According to MACE-MPA-0 (machine-learned potential), CoNiIr₄ (P4/mmm) has a B0 of 305 GPa. At the rVV10 level, copper aluminum ditelluride (CuAlTe₂) (Pm) shows a ΔHf of -0.25 eV/atom. According to HSE12s, Ni₆GeAs (P4/mmm) (on the lattice of Ni6SnAs) has a mean density of states in a window of roughly ±0.2 eV centred on EF of 0.421 states/eV per atom. According to PBEsol, rhombohedral nickel(II) sulfide has a volume per atom of 13.2 Å3/atom. In experiments on NiS (R3m), the volume is 14.02 Å³/atom (diffraction). At the PBEsol level, YLuInO₂ (I4mm) shows a B0 of 60 GPa. At the HSE06 level, CaMgSb (I4/mmm) shows a calculated band gap Eg of 0.00 eV. According to r2SCAN+D3(BJ), alpha-platinum dioxide (P6₃mc) (+2% biaxial strain in the (0001) plane) has an energy difference ΔE with respect to the unstrained lattice of 12.75 meV/atom and a ⟨σ∥⟩ (tension positive) of 8.789 GPa. According to PBEsol, Ir₅Si (Cmmm) has a mean density of states in a window of roughly ±0.2 eV centred on EF of 0.820 states/eV per atom, a Hill shear modulus of 147.4 GPa, a Hill-averaged Young's modulus of 387.4 GPa, a polycrystalline Poisson's ratio ν (Hill average) of 0.314, a longitudinal acoustic velocity (polycrystalline average) of 5.233 km/s and a polycrystalline shear wave velocity of 2.723 km/s.